First-principles data

GaAlTe3 [Cmc2_1]; HSE12; onset of strong absorption (10 per μm): 2.678 eV; reflectance at 589 nm: 31.16 %; refractive index at 589 nm: 3.518; extinction coefficient at 589 nm: 0.175; refractive index at 193 nm: 1.979; extinction coefficient at 193 nm: 2.820
Y2ScAlO6 [R-3]; HSE06; onset of strong absorption (10 per μm): 6.762 eV; reflectance at 589 nm: 10.91 %; refractive index at 589 nm: 1.986; extinction coefficient at 589 nm: 0.000; refractive index at 193 nm: 2.595; extinction coefficient at 193 nm: 0.012
SnV2O6 [C2/c], on the lattice of SnNb2O6; GGA-PBEsol; onset of strong absorption (10 per μm): 1.411 eV; reflectance at 589 nm: 28.33 %; refractive index at 589 nm: 3.107; extinction coefficient at 589 nm: 0.689; refractive index at 193 nm: 1.868; extinction coefficient at 193 nm: 1.768
LaLuTa2N4O2 [Fmm2]; r2SCAN+rVV10; onset of strong absorption (10 per μm): 2.049 eV; reflectance at 589 nm: 32.63 %; refractive index at 589 nm: 3.582; extinction coefficient at 589 nm: 0.522; refractive index at 193 nm: 2.201; extinction coefficient at 193 nm: 1.289
TiS2O6 [P-3m1], on the lattice of ZrS2O6; r2SCAN+D3(BJ); onset of strong absorption (10 per μm): 2.650 eV; reflectance at 589 nm: 17.66 %; refractive index at 589 nm: 2.447; extinction coefficient at 589 nm: 0.077; refractive index at 193 nm: 1.340; extinction coefficient at 193 nm: 0.172
orthorhombic vanadium pentoxide [Pmmn]; B3PW91; onset of strong absorption (10 per μm): 4.438 eV; reflectance at 589 nm: 15.27 %; refractive index at 589 nm: 2.283; extinction coefficient at 589 nm: 0.000; refractive index at 193 nm: 2.346; extinction coefficient at 193 nm: 1.691 [experimental value: refractive index 2.42]
PbBi2HfO6 [R3]; v2-sregTM; onset of strong absorption (10 per μm): 2.852 eV; reflectance at 589 nm: 21.87 %; refractive index at 589 nm: 2.757; extinction coefficient at 589 nm: 0.000; refractive index at 193 nm: 1.917; extinction coefficient at 193 nm: 1.722
MgInCl5 [Immm]; HSE06; onset of strong absorption (10 per μm): 4.483 eV; reflectance at 589 nm: 7.842 %; refractive index at 589 nm: 1.778; extinction coefficient at 589 nm: 0.000; refractive index at 193 nm: 1.968; extinction coefficient at 193 nm: 0.156
In4BP3As2 [Imm2]; HSE06; onset of strong absorption (10 per μm): 2.288 eV; reflectance at 589 nm: 33.78 %; refractive index at 589 nm: 3.741; extinction coefficient at 589 nm: 0.348; refractive index at 193 nm: 1.628; extinction coefficient at 193 nm: 2.648
KAgPtF6 [P312], -1% biaxial strain in the (0001) plane; GGA-PBEsol; onset of strong absorption (10 per μm): 2.071 eV; reflectance at 589 nm: 14.33 %; refractive index at 589 nm: 2.000; extinction coefficient at 589 nm: 0.581; refractive index at 193 nm: 2.233; extinction coefficient at 193 nm: 0.068
scandium oxide [P6_3mc], at 12 GPa; mBEEF; onset of strong absorption (10 per μm): 3.069 eV; reflectance at 589 nm: 16.93 %; refractive index at 589 nm: 2.398; extinction coefficient at 589 nm: 0.000; refractive index at 193 nm: 2.820; extinction coefficient at 193 nm: 1.149 [experimental value: Sc2O3 (Ia-3) at ambient pressure: refractive index 1.88 (at 550 nm)]
H8TiN2F6 [P-3m1], at 3 GPa; HSE06+D3; onset of strong absorption (10 per μm): 7.342 eV; reflectance at 589 nm: 4.261 %; refractive index at 589 nm: 1.520; extinction coefficient at 589 nm: 0.000; refractive index at 193 nm: 1.729; extinction coefficient at 193 nm: 0.000
InSbSSe2 [P3m1], +1% uniaxial strain along [11-20], other dimensions held; HSE06+D3(BJ); onset of strong absorption (10 per μm): 1.934 eV; reflectance at 589 nm: 45.51 %; refractive index at 589 nm: 4.964; extinction coefficient at 589 nm: 0.931; refractive index at 193 nm: 1.043; extinction coefficient at 193 nm: 1.911
CaSbO3 [R-3], on the lattice of CaBiO3; r²SCAN; onset of strong absorption (10 per μm): 2.272 eV; reflectance at 589 nm: 23.85 %; refractive index at 589 nm: 2.905; extinction coefficient at 589 nm: 0.095; refractive index at 193 nm: 1.795; extinction coefficient at 193 nm: 1.275
SrCu2O4 [I4_1/a]; r²SCAN; onset of strong absorption (10 per μm): 1.467 eV; reflectance at 589 nm: 33.42 %; refractive index at 589 nm: 3.365; extinction coefficient at 589 nm: 1.079; refractive index at 193 nm: 1.516; extinction coefficient at 193 nm: 0.321
LaAlTiO5 [C2/c], on the lattice of LaAlSiO5; GGA-PBEsol; onset of strong absorption (10 per μm): 4.628 eV; reflectance at 589 nm: 15.00 %; refractive index at 589 nm: 2.264; extinction coefficient at 589 nm: 0.000; refractive index at 193 nm: 2.426; extinction coefficient at 193 nm: 1.202
O3-NaScO2 [R-3m], +6.75% shear strain between [0001] and [1-100]; GGA-PBEsol; onset of strong absorption (10 per μm): 4.707 eV; reflectance at 589 nm: 12.36 %; refractive index at 589 nm: 2.085; extinction coefficient at 589 nm: 0.000; refractive index at 193 nm: 2.335; extinction coefficient at 193 nm: 0.905
barium hexafluorosilicate [R-3]; sX-LDA; onset of strong absorption (10 per μm): 10.90 eV; reflectance at 589 nm: 3.072 %; refractive index at 589 nm: 1.425; extinction coefficient at 589 nm: 0.000; refractive index at 193 nm: 1.480; extinction coefficient at 193 nm: 0.000
scheelite-type LuVO4 [I41/a], +1% uniaxial strain along [110]; HSE06; onset of strong absorption (10 per μm): 4.617 eV; reflectance at 589 nm: 15.14 %; refractive index at 589 nm: 2.274; extinction coefficient at 589 nm: 0.000; refractive index at 193 nm: 2.271; extinction coefficient at 193 nm: 1.090
Ba3ZnAs2O [P4/mmm], at 2 GPa; PBE0; onset of strong absorption (10 per μm): 2.667 eV; reflectance at 589 nm: 19.27 %; refractive index at 589 nm: 2.557; extinction coefficient at 589 nm: 0.132; refractive index at 193 nm: 2.041; extinction coefficient at 193 nm: 1.669
γ-germanium nitride; mBJ; onset of strong absorption (10 per μm): 5.172 eV; reflectance at 589 nm: 16.01 %; refractive index at 589 nm: 2.334; extinction coefficient at 589 nm: 0.000; refractive index at 193 nm: 2.966; extinction coefficient at 193 nm: 0.597 [experimental value: refractive index 2.4 (Brillouin scattering combined with laser ultrasonics)]
BaZn2Si2O7 [Cmcm]; SCAN0; onset of strong absorption (10 per μm): 7.702 eV; reflectance at 589 nm: 5.457 %; refractive index at 589 nm: 1.610; extinction coefficient at 589 nm: 0.000; refractive index at 193 nm: 1.782; extinction coefficient at 193 nm: 0.001
Al6TeSe2S3 [P3m1], on the lattice of Ga6TeSe2S3; rev-vdW-DF2; onset of strong absorption (10 per μm): 2.609 eV; reflectance at 589 nm: 27.64 %; refractive index at 589 nm: 3.215; extinction coefficient at 589 nm: 0.065; refractive index at 193 nm: 1.652; extinction coefficient at 193 nm: 2.234
Mg2ZnCdO4 [P1], P1 order; r²SCAN; onset of strong absorption (10 per μm): 3.818 eV; reflectance at 589 nm: 11.45 %; refractive index at 589 nm: 2.023; extinction coefficient at 589 nm: 0.000; refractive index at 193 nm: 2.050; extinction coefficient at 193 nm: 0.634
LuBiC3N6 [R3]; HSE06; onset of strong absorption (10 per μm): 4.011 eV; reflectance at 589 nm: 12.67 %; refractive index at 589 nm: 2.105; extinction coefficient at 589 nm: 0.000; refractive index at 193 nm: 1.780; extinction coefficient at 193 nm: 1.199
HfSn2PtS8 [P3m1], +3.6% biaxial strain in the (0001) plane; r²SCAN; onset of strong absorption (10 per μm): 1.919 eV; reflectance at 589 nm: 33.56 %; refractive index at 589 nm: 3.535; extinction coefficient at 589 nm: 0.848; refractive index at 193 nm: 2.209; extinction coefficient at 193 nm: 1.761
Y3GaO6 [Cmc2_1]; HLE17; onset of strong absorption (10 per μm): 5.681 eV; reflectance at 589 nm: 9.973 %; refractive index at 589 nm: 1.923; extinction coefficient at 589 nm: 0.000; refractive index at 193 nm: 2.548; extinction coefficient at 193 nm: 0.505
Ag3CuS2 [I4_1/a], -1.6% biaxial strain in the (001) plane; GGA-PBEsol; onset of strong absorption (10 per μm): 1.637 eV; reflectance at 589 nm: 41.73 %; refractive index at 589 nm: 4.081; refractive index at 193 nm: 1.736; extinction coefficient at 193 nm: 1.727
Fr2NaLiSe2 [P-4m2], -3% uniaxial strain along [100]; r²SCAN; onset of strong absorption (10 per μm): 3.589 eV; reflectance at 589 nm: 14.70 %; refractive index at 589 nm: 2.244; extinction coefficient at 589 nm: 0.000; refractive index at 193 nm: 1.567; extinction coefficient at 193 nm: 1.276
Ta2O5 [C2/m]; r²SCAN (remark: doubtful: it relaxed to a cell whose proportions differ from the given one's by over 8%); onset of strong absorption (10 per μm): 4.261 eV; reflectance at 589 nm: 11.27 %; refractive index at 589 nm: 2.011; extinction coefficient at 589 nm: 0.000; refractive index at 193 nm: 2.282; extinction coefficient at 193 nm: 1.112 [experimental value: Ta2O5 (phase not stated): refractive index 2.28 (at 400 nm)]
Rb2KCu3P2 [R-3m]; HSE06; onset of strong absorption (10 per μm): 2.784 eV; reflectance at 589 nm: 21.01 %; refractive index at 589 nm: 2.693; extinction coefficient at 589 nm: 0.003; refractive index at 193 nm: 1.243; extinction coefficient at 193 nm: 1.218
orthorhombic germanium telluride; rev-vdW-DF2; onset of strong absorption (10 per μm): 0.691 eV; reflectance at 589 nm: 78.34 %; refractive index at 589 nm: 3.198; extinction coefficient at 589 nm: 6.437; refractive index at 193 nm: 1.652; extinction coefficient at 193 nm: 1.982 [experimental value: GeTe (distorted rock-salt, R3m): refractive index 6 (electronic part, low-frequency (long-wavelength) limit)]